Calculated properties

| Compound | Symmetry | System | Theory | Remark | Highest Γ-point phonon frequency [cm⁻¹] | experiment |
|---|---|---|---|---|---|---|
| Na2HgSiS3Se | Cm | on the lattice of Ag2HgSiS3Se | DFT (r2SCAN) | doubtful: a control may not isolate what it is meant to, or may not be quite as described; without LO-TO splitting | 547 | - |
| ZrPt5 | Cmmm | - | SevenNet-0 (machine-learned potential) | without LO-TO splitting | 150 | - |
| CaCu2SiSe4 | I-42m, No. 121 | - | DFT (PBEsol) | without LO-TO splitting | 407 | - |
| VRuPtPd | Pmmm, No. 47 | - | PET-MAD-S 1.6 (machine-learned potential) | without LO-TO splitting | 234 | - |
| ZnAu2GeS2Se2 | C2 | - | DFT (PBEsol) | without LO-TO splitting | 368 | - |
| tetragonal SrCuO2 | - | -1.6% isotropic strain within the (001) plane | DFT (PBEsol) | without LO-TO splitting | 581 | unstrained SrCuO2 (Cmcm): highest zone-centre phonon 580 cm⁻¹ (single crystal, polarized far-infrared reflectivity fit) |
| Cd4ZnSeTe4 | I-4m2, No. 119 | -0.75% isotropic strain within the (001) plane | DFT (r2SCAN) | without LO-TO splitting | 185 | - |
| CsLiZnF6 | P312, No. 149 | - | DFT-LDA | doubtful: it relaxed to a cell whose proportions differ from the given one's by over 8%; without LO-TO splitting | 467 | - |
| GaAl2Sb3 | P3m1, No. 156 | at 2 gigapascals | DFT (r2SCAN) | without LO-TO splitting | 340 | - |
| CoNiAg4 | P4/mmm, No. 123 | - | DFT (PBEsol) | without LO-TO splitting | 226 | - |
| KIrSe2 | R3m, No. 160 | - | hybrid DFT (HSE06) | without LO-TO splitting | 227 | - |
| Rb2PtI6 | Fm-3m, No. 225 | - | DFT (PBEsol) | without LO-TO splitting | 184 | - |
| Ru2RhAl3 | P4/mmm, No. 123 | - | hybrid DFT (HSE06) | without LO-TO splitting | 366 | - |
| CuAu-ordered CuAlSe2 | - | -0.8% axial strain in the [110] direction | vdW-DF-cx | without LO-TO splitting | 374 | - |
| Be2Zn2TeSe3 | Pm, No. 6 | +1% isotropic strain within the (100) plane | DFT (PBEsol) | without LO-TO splitting | 494 | - |
| Sr2MnO2Cl2 | I4/mmm, No. 139 | -1.6% axial strain in the [001] direction | DFT (r2SCAN) | without LO-TO splitting | 487 | - |
| MgIrCuAl | F-43m, No. 216 | - | DFT (r2SCAN) | without LO-TO splitting | 341 | - |
| Cs5AgCl4 | I4/mmm, No. 139 | +1.6% axial strain in the [001] direction | PET-MAD-S 1.6 (machine-learned potential) | without LO-TO splitting | 131 | - |
| MgRuPdIn | F-43m, No. 216 | -1.6% isotropic strain within the (111) plane | hybrid DFT (HSE06) | without LO-TO splitting | 296 | - |
| Zn2Al2Se5 | P-3m1, No. 164 | - | SevenNet-l3i5+D3(BJ) (machine-learned potential) | without LO-TO splitting | 456 | - |
| KLiBe2Sb2 | P-3m1 | - | PET-MAD-S 1.6 (machine-learned potential) | without LO-TO splitting | 451 | - |
| CuRh2Zn | I-4m2 | - | SevenNet-0 (machine-learned potential) | without LO-TO splitting | 226 | - |
| Sn8S3Se4Te | R3m | - | DFT (PBEsol) | without LO-TO splitting | 212 | - |
| YMnIr2Al | I-4m2, No. 119 | - | hybrid DFT (HSE06) | not the ground state; without LO-TO splitting | 311 | - |
| 3C-SiC | F-43m, No. 216 | applied [110]–[001] shear of +1.5% | r2SCAN+D4 | without LO-TO splitting | 812 | unstrained SiC (3C (zinc blende), F-43m): highest zone-centre phonon 797.5 cm⁻¹ (292 K, FTIR reflectance) |
| SrLaBiS | R3m, No. 160 | - | DFT (PBEsol) | without LO-TO splitting | 179 | - |
| C4F12P2 | P-1, No. 2 | at 1.5 gigapascals | rVV10 | without LO-TO splitting | 1124 | - |
| Sb3Al2PAs4 | R3m, No. 160 | - | PET-MAD-S 1.6 (machine-learned potential) | without LO-TO splitting | 398 | - |
| Ru2Al3 | P-3m1, No. 164 | - | DFT (r2SCAN) | without LO-TO splitting | 371 | - |
| Zr4TiNb3Ge4 | I-42m, No. 121 | - | DFT (PBEsol) | without LO-TO splitting | 316 | - |
| Pb2Cd3SSe4 | Imm2, No. 44 | - | DFT (PBEsol) | without LO-TO splitting | 267 | - |
| Cr2Ni | Fmmm, No. 69 | in the unit cell of Nb2Ni | DFT (r2SCAN) | without LO-TO splitting | 154 | - |